{"compound": "ZrCoSi", "space_group": "Pnma, #62", "system": "under biaxial strain of +2.4% in the (010) plane, other dimensions fixed", "method": "rev-vdW-DF2", "computed band-gap energy [eV]": 0.00}
{"compound": "TaMoPt8", "space_group": "Cmmm", "method": "HSE", "computed band-gap energy [eV]": 0.00}
{"compound": "Ca2CdPBi", "space_group": "Cmc21", "system": "-1.5% uniaxial strain along [100]", "method": "evGW@r²SCAN", "computed band-gap energy [eV]": 1.10}
{"compound": "MgBi2O4", "space_group": "C2/m, #12", "system": "at a pressure of 4.5 GPa", "method": "optB88-vdW", "computed band-gap energy [eV]": 1.76}
{"compound": "C14H4S12", "space_group": "P-1, #2", "system": "at a pressure of 2 GPa", "method": "HISS", "computed band-gap energy [eV]": 2.10}
{"compound": "Ba2N6IBr", "space_group": "Pm", "method": "r²SCAN", "computed band-gap energy [eV]": 3.80}
{"compound": "Sr3Au2Sn3Pb", "space_group": "P1, #1", "system": "Cm ordering, 67% unlike pairs", "method": "HSE", "computed band-gap energy [eV]": 0.00}
{"compound": "VPd5Te", "space_group": "P4/mmm, #123", "system": "+0.75% [001] uniaxial strain", "method": "HSE", "computed band-gap energy [eV]": 0.00}
{"compound": "RbLaSe2", "space_group": "R-3m", "method": "GW (G₀W₀@PBEsol)", "computed band-gap energy [eV]": 3.18}
{"compound": "ZnPb4S2Se3", "space_group": "I-4m2, #119", "method": "HSE", "computed band-gap energy [eV]": 0.72}
{"compound": "ordered BiSeI0.5Cl0.5", "space_group": "P3m1, #156", "method": "HSE06+D3", "computed band-gap energy [eV]": 1.36}
{"compound": "Nb6MoCu5", "space_group": "Immm, #71", "method": "TPSS", "computed band-gap energy [eV]": 0.00}
{"compound": "half-Heusler MnPtSn", "space_group": "F-43m, #216", "method": "HSE03", "computed band-gap energy [eV]": 0.00}
{"compound": "TiCoIrAl", "space_group": "P4_222, #93", "system": "keeping the TiCoNiAl lattice", "method": "PBEsol+DMFT", "computed band-gap energy [eV]": 0.00}
{"compound": "N", "space_group": "P6_3/mmc, #194", "method": "HSE06+D3", "computed band-gap energy [eV]": 9.24, "lab value": "N2 (Pa-3): optical gap = 8.5 eV (film, 6 K, VUV absorption)"}
{"compound": "ZnV2O6", "space_group": "C2, #5", "system": "-2% [100] uniaxial strain", "method": "LDA", "computed band-gap energy [eV]": 2.52, "lab value": "ZnV2O6 (C2): optical gap = 2.09 eV (from a Tauc plot for an indirect gap, at an unstated temperature, by diffuse reflectance, on a powder)"}